First-principles data

Compound; Symmetry; System; Theory; Remark; Result; observed
TiTaGe₂Si₂(100) surface; C2, #5; slab thickness = 6.4 Å; PBEsol; -; "mean nearest-neighbour distance 2.567 Å; separation of the film's two opposite outermost atomic planes 4.699 Å; minimum atomic pair distance r_min 2.499 Å"; -
ordered Zr₀.₂₅Ti₀.₇₅Si₂; Amm2, #38; neutral Si vacancy (next to 2 Si, 4 Ti and 2 Zr), 36-atom supercell, elemental reference states; PBEsol; -; formation energy 1.3 eV; -
InGaAl3As5; R3m; Zn substituting for In, 1 in 4; r2SCAN; doubtful: the moment doesn't fit the electron count, so bands are partly filled on this k-mesh; "net spin magnetic moment per cell 0.556 μB; largest local magnetic moment (spin contribution) 0.057 μB"; -
Sc₃Sb₃SeS₂Te₆; -; two-dimensional structure; PBE; doubtful; electron affinity 2.6 eV; -
ZnSnBi₂ intermetallic; R3m, #160; (11-20)-oriented surface, slab thickness = 4.6 Å; PBE+D3(BJ); -; calculated minimum direct energy gap 0.613 eV; -
CsCl-type ScRu(110) surface; -; slab thickness = 13.6 Å; PBE; -; surface energy per unit area 1.8 J m⁻²; -
K₃Na₃B₂S₆; P-1, #2; Se substitutional on S (site 2 of 3), 1 of 12 replaced; PBEsol; -; "lattice parameter a 6.865 Å; cell parameter along the b axis 7.114 Å; lattice constant c 8.714 Å; average distance from the dopant site to its nearest neighbor 1.997 Å; ΔV/V (per-atom volumes) 2.167 %"; -
Ga2Al3As2Sb2P; Cm; -; PBE; -; "reciprocal of the direction-averaged inverse hole effective mass 0.296 m₀; highest phonon frequency at q = 0 for the cell used in the calculation 407.3 cm⁻¹; excess enthalpy over a mechanical mixture of Cm Ga₂Al₃As₂Sb₃ and Cm Ga₂Al₃As₂P₃ 23.40 meV/atom"; -
cubic tantalum carbide(110) surface; -; slab thickness = 4.7 Å; PET-OMAD-S (machine-learned potential); -; surface energy per unit area 3.6 J m⁻²; TaC (phase not stated): mean surface energy = 1.29 J/m² (1373 K)
ordered Mg₀.₂₅Zn₀.₇₅S(100) surface; Pmn2₁, #31; slab thickness = 7.7 Å; PBEsol; -; calculated minimum direct energy gap 2.823 eV; Mg0.25Zn0.75S (alloy, P63mc): band gap = 3.95 eV (film, 300 K, optical transmission)
PdSi; P213; -; MACE-MPA-0 (machine-learned potential); -; mean atomic volume 14 Å³ per atom; PdSi (Pnma): volume = 14.51 Å³/atom (diffraction)
sodium manganese cobalt arsenide Na₂MnCoAs₂; P-4m2, #115; -; PBEsol; doubtful; largest local magnetic moment (spin contribution) 2.236 μB; -
ScGaO3; R3c; -; revPBE; -; "calculated largest energy gap near the Fermi level 3.625 eV; calculated gap between the highest occupied and lowest unoccupied levels 3.625 eV"; -
Nb2MoCN2; P-6m2; (11-20) surface, 5.9 Å film; rev-vdW-DF2; doubtful: it includes the strain energy of another functional's geometry; surface energy per unit area 3.0 J m⁻²; -
delafossite PdCoO₂; R-3m, #166; -; PW91; doubtful: it includes the strain energy of another functional's geometry; E_form -0.9 eV/atom; -
CdGeBrCl₅; -; two-dimensional structure; optB88-vdW; doubtful; reciprocal of the direction-averaged inverse hole effective mass 2.904 m₀; -